Computed values

[rVV10] SnSb2Te4 [R-3m], freestanding sheet, 1 layer: average nearest-neighbor distance ⟨dNN⟩ = 3.098 Å, height difference Δz between the highest and lowest atoms = 11.27 Å, a-axis length = 4.385 Å
[r2SCAN meta-GGA] lautite (CuAsS), neutral native As interstitial (As_i), 24-atom cell, from the pure elements: E_f = 2.40 eV
[DFT (PBEsol)] rock-salt InP [Fm-3m], (001) surface, 10.9 Å film: average nearest-neighbor distance ⟨dNN⟩ = 2.683 Å, height difference between the highest and lowest nuclei in the film = 8.296 Å, shortest interatomic contact = 2.678 Å
[DFT-LDA] Na4Zn2SnGeO8 [P-1]: E_f = -1.99 eV/atom
[MACE-MPA-0 (machine-learned potential)] rock-salt europous oxide(110) slab, 5.3 Å film: surface formation energy = 1.17 J/m²
[HSE06+D3(BJ)] 4H-germanium carbide, neutral Ge vacancy (V_Ge) (site 1 of 2), under -2% of biaxial strain in the (0001) plane, 32-atom cell: calculated largest Eg near the Fermi energy = 0.886 eV, calculated energy gap between occupied and unoccupied states = 0.000 eV
[DFT (PBEsol)] MnCoNi2(110) slab [F-43m], 4.0 Å film: DOS spin polarization near EF = -65.09 %, maximum local spin moment = 3.522 μ_B
[r2SCAN meta-GGA] wurtzite indium mononitride [P63mc], C-on-N substitution (C_N), 1 in 18: a-axis length = 3.551 Å, length of lattice vector c = 5.759 Å, average bond length at the dopant site (4 nearest neighbors) = 2.178 Å, relative variation of the volume per atom = 0.516 %
[DFT (PBE)] La5YO9 [P3m1], neutral La vacancy (V_La) (site 2 of 5), 45-atom cell, from the pure elements: E_f = 12.13 eV
[DFT-LDA] ordered HgS0.5Te0.5 [R3m] (remark: doubtful: it includes the strain energy of another functional's geometry): E_f = -0.14 eV/atom
[r2SCAN meta-GGA] zinc-blende cadmium monosulfide: cell volume per atom = 25.4 Å^3/atom [lab value: volume 24.81 Å³/atom (diffraction)]
[SevenNet-l3i5 (machine-learned potential)] NbWReS6, neutral S vacancy (V_S) (next to 2 Nb and 1 W) in a sheet, 27-atom cell, from the pure elements: E_f = 2.01 eV
[DFT (PBE)] half-Heusler yttrium platinum antimonide, Zr-on-Y substitution (Zr_Y), 1 in 8: a-axis length = 6.603 Å, average bond length at the dopant site (4 nearest neighbors) = 2.724 Å, relative variation of the volume per atom = -0.667 %
[HSE06@PBE] Cs2SnBr2I4(101) slab [I4/mmm], 6.8 Å film: E_vac − E_VBM = 6.36 eV
[MACE-MPA-0 (machine-learned potential)] Sb4Se3Te3 [P-1], Bi substituting for Se (3-fold site), 1 in 9: substitution energy = 0.45 eV
[PBE+D3(BJ)] ZrS2 [P63mc], sheet, 2 layers: calculated energy band gap = 1.03 eV [lab value: bulk ZrS2 (1T octahedral layered, P-3m1): band gap 1.68 eV]
[rev-vdW-DF2] 1T-chromium ditelluride [P-3m1], freestanding sheet, 4 layers: magnetic moment = 0.81 μB/atom
[optB88-vdW] YGa4AlN6 [Cm], neutral native Al interstitial (Al_i), 36-atom cell, from the pure elements (remark: doubtful: it includes the strain energy of another functional's geometry): E_f = 7.08 eV
[DFT (PBE)] alpha′-CoFe, Pd-on-Co substitution (Pd_Co), 25% Pd: total spin magnetic moment of the cell = 17 μ_B, maximum local spin moment = 2.846 μ_B
[DFT (PBE)] CrB4 [Immm]: D(E) averaged from about 0.2 eV below to about 0.2 eV above EF = 0.100 states/eV per atom
[DFT (PBEsol)] W4GaS8 [F-43m], (001) surface, 4.9 Å film: WF = 4.37 eV
[PET-OMAD-S (machine-learned potential)] Ta2WMo2(010) slab [Fmmm], 6.8 Å film: surface formation energy = 2.94 J/m²
[PET-MAD-S 1.6 (machine-learned potential)] Sb8TeS11, sheet: E_f = -0.24 eV/atom
[DFT (PBE)] MnS (manganous sulfide) [R-3m], neutral Mn vacancy (V_Mn), 28-atom cell (remark: doubtful: the moment doesn't fit the electron count, so bands are partly filled on this k-mesh): calculated largest Eg near the Fermi energy = 0.588 eV, calculated energy gap between occupied and unoccupied states = 0.000 eV
[r2SCAN meta-GGA] macedonite (lead(II) titanate), neutral antisite Pb on the Ti sublattice (Pb_Ti), 30-atom cell, from the pure elements (remark: doubtful: it includes the strain energy of another functional's geometry): E_f = 8.30 eV
[DFT (PBEsol)] ordered In0.125Al0.875N [P3m1], C-on-N substitution (C_N) (site 5 of 8), 12.5% C: a-axis length = 3.158 Å, length of lattice vector c = 20.73 Å, average bond length at the dopant site (3 nearest neighbors) = 1.984 Å, relative variation of the volume per atom = 1.315 %
[PET-OMAD-S (machine-learned potential)] Hg4CdSeTe4(11-20) slab [R3m], 4.6 Å film: surface formation energy = 0.15 J/m²
[r2SCAN meta-GGA] GeSb2Te4 (GST-124) [R3m], freestanding sheet, 2 layers (remark: doubtful: the gap is so narrow that the bands may be crossed or inverted): calculated energy band gap = 0.07 eV
[DFT (PBEsol)] ordered In0.4Ga0.6N [R3m]: a-axis length = 3.313 Å, length of lattice vector c = 40.97 Å
[r2SCAN+rVV10] SnPtS2Se2 [P2/m]: cell volume per atom = 22.7 Å^3/atom
[GW (G0W0 from PBE)] NaLiNb2O6 [R3]: calculated energy band gap = 4.64 eV
[LDA+SOC] SnSSe [P63mc], freestanding sheet, 1 layer: calculated energy band gap = 0.66 eV [lab value: SnSSe (alloy, P-3m1): band gap 1.59 eV (nanostructure, diffuse reflectance)]